{"compound": "Cs2PdI6", "space_group": "I4/mmm", "system": "(100) surface, 13.8 Å film", "method": "PBEsol", "ionization energy [eV]": 5.81}
{"compound": "hexagonal HfSe2", "space_group": "#194", "system": "isolated sheet, 3-layer-thick film", "method": "LDA", "electron affinity [eV]": 5.92}
{"compound": "(010)-oriented orthorhombic GeN2Sn surface", "space_group": "#46", "system": "film thickness 7.7 Å", "method": "r²SCAN", "theoretical smallest direct gap [eV]": 2.102}
{"compound": "tetragonal InN3Y2", "space_group": "#123", "method": "r²SCAN", "volume [Å³/atom]": 14.1}
{"compound": "monoclinic HfS4Zr", "space_group": "#10", "method": "vdW-DF-cx", "theoretical band gap [eV]": 0.64}
{"compound": "GaAlSb2", "space_group": "P-4m2", "method": "optB88-vdW", "volume [Å³/atom]": 30.0}
{"compound": "Al3In3P4As2", "space_group": "Cm", "method": "PET-MAD-S 1.6+D3(BJ) (machine-learned potential)", "formation energy [eV/atom]": -0.49}
{"compound": "rhombohedral LuRbSe2", "space_group": "#166", "system": "rubidium-site potassium, site fraction 1/7", "method": "HSEsol", "theoretical widest gap near the Fermi level [eV]": 2.891, "theoretical gap between filled and empty levels [eV]": 2.891}
{"compound": "pyrite-type SnO2", "space_group": "Pa-3", "system": "(001) surface, 5.2 Å film", "method": "PBE", "ionization energy [eV]": 7.29, "observed": "SnO2 (rutile, P42/mnm): ionisation energy = 8.5 eV"}
{"compound": "tr3-CaSi2", "method": "PBE+D3(BJ)", "remark": "doubtful: the average over energy may be far from the value at the Fermi level itself, and can even change the other way", "density of states within about 0.4 eV of the Fermi level [states/eV per atom]": 0.213}
{"compound": "orthorhombic Co3La2", "space_group": "#64", "method": "PBEsol", "density of states within about 0.2 eV of the Fermi level [states/eV per atom]": 0.902, "spin polarisation near the Fermi level [%]": -28.31, "largest spin moment on one atom [μB]": 0.780, "observed": "ordered moment = 0.35 μB (powder, for Co, neutron diffraction)"}
{"compound": "(11-20)-oriented rhombohedral AsBrZn2 surface", "space_group": "#160", "system": "film thickness 6.1 Å", "method": "WC", "remark": "doubtful: it includes the strain energy of another functional's geometry", "surface energy [J/m2]": 0.35}